Compound & Symmetry & System & experimental value & Method & Result \\
\hline
Hf$_2$O$_9$Sr$_3$Zr & P4/mmm, no. 123 & (001) biaxial strain, ε = +3% & - & GGA-PBEsol & lattice constant a 4.237 Å; lattice constant c 12.20 Å; density 6.482 g/cm³; mean distance to the nearest neighbour 2.247 Å; shortest distance from O to its first shell of neighbours 2.029 Å; longest distance from O to its first shell of neighbours 2.119 Å \\
ditantalum pentoxide & Pmmn, no. 59 & (001) biaxial strain, ε = -1.2% & unstrained Ta2O5 (rhombic): density 8.2 g/cm³ & GGA-PBEsol & lattice constant a 3.799 Å; lattice constant b 12.86 Å; lattice constant c 3.895 Å; density 7.713 g/cm³; mean distance to the nearest neighbour 1.894 Å; shortest distance from Ta to its first shell of neighbours 1.858 Å \\
As$_3$LuW & R$\bar{3}$c, no. 167 & at 4 GPa & - & GGA-PBEsol & lattice constant a 7.135 Å; lattice constant c 13.57 Å; density 9.718 g/cm³; mean distance to the nearest neighbour 2.539 Å; shortest distance from As to its first shell of neighbours 2.480 Å; longest distance from As to its first shell of neighbours 2.776 Å \\
Mo4SSe7 & Pm & +0.75% biaxial strain in the (001) plane & - & rev-vdW-DF2 & lattice constant a 5.731 Å; lattice constant b 3.310 Å; lattice constant c 12.91 Å; density 6.569 g/cm³; mean distance to the nearest neighbour 2.512 Å; shortest distance from Se to its first shell of neighbours 2.539 Å \\
O$_3$S$_3$Ti$_2$Y$_2$ & P$\bar{4}$m2, no. 115 & at 2.5 GPa & - & GGA-PBEsol & lattice constant a 3.647 Å; lattice constant c 12.15 Å; density 4.293 g/cm³; mean distance to the nearest neighbour 2.193 Å; shortest distance from Ti to its first shell of neighbours 1.887 Å; longest distance from Ti to its first shell of neighbours 2.334 Å \\
AuIn$_2$ & P$\bar{3}$m1, no. 164 & - & AuIn2 (Fm-3m): density 10.3 g/cm³ & GGA-PBEsol & lattice constant a 3.519 Å; lattice constant c 6.318 Å; density 10.45 g/cm³; mean distance to the nearest neighbour 2.813 Å \\
beta-gallium monoselenide & - & (0001) biaxial strain, ε = +1.6% & unstrained GaSe (hexagonal, P63/mmc): density 5.03 g/cm³; unstrained GaSe (β (GaS type), P63/mmc): a = 3.755 Å (β assignment uncertain) & PBE+D3(BJ) & lattice constant a 3.827 Å; lattice constant c 15.77 Å; density 4.936 g/cm³; mean distance to the nearest neighbour 2.469 Å; shortest distance from Ga to its first shell of neighbours 2.446 Å; longest distance from Ga to its first shell of neighbours 2.492 Å \\
AlAsBSb & R3m, no. 160 & at 1 GPa & - & GGA-PBEsol & lattice constant a 3.263 Å; lattice constant c 24.37 Å; density 5.197 g/cm³; mean distance to the nearest neighbour 2.229 Å; mean distance from the Al site to its first shell of neighbours 2.579 Å \\
CoF$_5$Tl$_2$ & Cmcm, no. 63 & - & - & PBE+U & lattice constant a 8.558 Å; lattice constant b 9.346 Å; lattice constant c 7.933 Å \\
O$_6$PbSnSrTi & F$\bar{4}$3m, no. 216 & - & - & GGA-PBE & lattice constant a 8.075 Å; density 7.031 g/cm³; mean distance to the nearest neighbour 2.157 Å \\
MgCdCr4Se8 & F-43m & spins ferromagnetic & - & GGA-PBEsol & lattice constant a 10.64 Å; density 5.381 g/cm³; mean distance to the nearest neighbour 2.523 Å \\
O$_9$Pb$_3$Ti$_2$Zr & Pm, no. 6 & - & - & GGA-PBEsol & lattice constant a 5.785 Å; lattice constant b 3.967 Å; lattice constant c 8.937 Å; density 8.006 g/cm³; mean distance to the nearest neighbour 2.023 Å; β of the conventional cell 105.6 ° \\
Be$_3$O$_3$SeZn & Pm, no. 6 & -0.75% [100] uniaxial strain & - & GGA-PBEsol & lattice constant a 5.117 Å; lattice constant b 3.134 Å; lattice constant c 5.413 Å; density 4.211 g/cm³; mean distance to the nearest neighbour 1.729 Å; shortest distance from Se to its first shell of neighbours 2.166 Å \\
GeSi5N8 & Pm & +1% biaxial strain in the (001) plane & - & r²SCAN & lattice constant a 7.739 Å; lattice constant b 2.964 Å; lattice constant c 7.662 Å; density 3.556 g/cm³; mean distance to the nearest neighbour 1.741 Å; shortest distance from N to its first shell of neighbours 1.713 Å \\
antiperovskite BPbSc$_3$ & - & - & a = 4.622 Å (antiperovskite) & r²SCAN & lattice constant a 4.671 Å; density 5.750 g/cm³; mean distance to the nearest neighbour 2.529 Å; shortest distance from B to its first shell of neighbours 2.336 Å; longest distance from B to its first shell of neighbours 2.336 Å \\
TiVZn$_6$ & P4/mmm, no. 123 & +0.5% [110] uniaxial strain & - & GGA-PBE & lattice constant a 3.886 Å; lattice constant c 7.708 Å; density 7.007 g/cm³; mean distance to the nearest neighbour 2.714 Å; shortest distance from V to its first shell of neighbours 2.705 Å; longest distance from V to its first shell of neighbours 2.754 Å \\
I$_6$PbRb$_2$Sn & P4/mmm, no. 123 & - & - & GGA-PBE & lattice constant a 6.337 Å; lattice constant c 12.67 Å; density 4.107 g/cm³; mean distance to the nearest neighbour 3.409 Å \\
carbon & Fmmm, no. 69 & - & a = 2.456, b = 4.254, c = 6.696 Å (diffraction, on the paper's own axes); C (lonsdaleite (hexagonal diamond), P63/mmc): density 3.51 g/cm³ (calculated density) & rVV10 & lattice constant a 2.471 Å; lattice constant b 4.277 Å; lattice constant c 6.815 Å; density 2.216 g/cm³; mean distance to the nearest neighbour 1.425 Å; shortest distance from C to its first shell of neighbours 1.425 Å \\
dicesium tin hexaiodide double perovskite & - & - & a = 11.653 Å (powder, diffraction) & GGA-PBEsol & lattice constant a 11.55 Å; density 4.941 g/cm³; mean distance to the nearest neighbour 3.141 Å; shortest distance from Sn to its first shell of neighbours 2.871 Å; longest distance from Sn to its first shell of neighbours 2.871 Å \\
palladium monosilicide & F$\bar{4}$3m, no. 216 & at 12 GPa & PdSi (Pnma) at ambient pressure: density 7.69 g/cm³ & GGA-PBEsol & lattice constant a 5.219 Å; density 6.283 g/cm³; mean distance to the nearest neighbour 2.260 Å; mean distance from the Pd site to its 4 nearest neighbours 2.260 Å \\
CdH$_4$Pb & P4/mmm, no. 123 & - & - & GGA-PBE & lattice constant a 3.756 Å; lattice constant c 5.369 Å; density 7.094 g/cm³; mean distance to the nearest neighbour 2.273 Å \\
Al$_8$In$_2$P$_5$Sb$_5$ & Cm, no. 8 & +1.5% [010] uniaxial strain & - & r²SCAN & lattice constant a 21.72 Å; lattice constant b 4.223 Å; lattice constant c 11.67 Å; density 3.897 g/cm³; mean distance to the nearest neighbour 2.474 Å; shortest distance from In to its first shell of neighbours 2.566 Å \\
Ti4CN3 & Cmmm & -0.8% uniaxial strain along [001] & - & GGA-PBE & lattice constant a 6.053 Å; lattice constant b 8.558 Å; lattice constant c 2.993 Å; density 5.259 g/cm³; mean distance to the nearest neighbour 2.122 Å; shortest distance from C to its first shell of neighbours 2.115 Å \\
MgZn2O3 & Cm & Cm order with 44% unlike pairs & - & GGA-PBEsol & lattice constant a 11.78 Å; lattice constant b 3.259 Å; lattice constant c 7.643 Å; density 4.740 g/cm³; mean distance to the nearest neighbour 1.970 Å; β of the conventional cell 104.1 ° \\
Hf$_3$O$_8$Si & Immm, no. 71 & - & - & r²SCAN & lattice constant a 6.175 Å; lattice constant b 6.563 Å; lattice constant c 6.627 Å; density 8.551 g/cm³; mean distance to the nearest neighbour 1.908 Å; shortest distance from Si to its first shell of neighbours 1.804 Å \\
Hf$_2$KLaO$_6$ & Amm2, no. 38 & 8 GPa, relaxed from monoclinic Cm & - & GGA-PBEsol & lattice constant a 8.128 Å; lattice constant b 5.663 Å; lattice constant c 5.664 Å; density 8.039 g/cm³; mean distance to the nearest neighbour 2.163 Å; shortest distance from Hf to another atom 2.005 Å \\
Ca$_3$InMn$_2$O$_8$ & Pmm2, no. 25 & - & - & PBE+U & lattice constant a 3.779 Å; lattice constant b 11.91 Å; lattice constant c 3.872 Å \\
Co$_{12}$Hf$_2$P$_7$ & P$\bar{6}$, no. 174 & spins antiparallel between neighbouring (0001) planes & - & GGA-PBEsol & lattice constant a 8.799 Å; lattice constant c 3.483 Å; density 9.109 g/cm³; mean distance to the nearest neighbour 2.210 Å \\
half-Heusler titanium cobalt antimonide & - & - & a = 5.883 Å (C1b half-Heusler, X-ray powder diffraction) & r²SCAN & lattice constant a 5.853 Å; density 7.572 g/cm³; mean distance to the nearest neighbour 2.534 Å; shortest distance from Ti to its first shell of neighbours 2.534 Å; longest distance from Ti to its first shell of neighbours 2.534 Å \\
Nb$_3$O$_8$Ti & C2/m, no. 12 & (001) biaxial strain, ε = -3% & - & GGA-PBE & lattice constant a 9.423 Å; lattice constant b 5.776 Å; lattice constant c 5.027 Å; density 5.519 g/cm³; mean distance to the nearest neighbour 2.012 Å; shortest distance from Ti to its first shell of neighbours 2.004 Å \\
F$_5$FePdRb & Imma, no. 74 & - & - & PBE+U & lattice constant a 6.520 Å; lattice constant b 7.540 Å; lattice constant c 10.86 Å \\
Hg$_3$S$_2$Se$_3$TeZn$_3$ & P31m, no. 157 & - & - & GGA-PBE & lattice constant a 7.287 Å; lattice constant c 6.948 Å; density 6.375 g/cm³; mean distance to the nearest neighbour 2.500 Å \\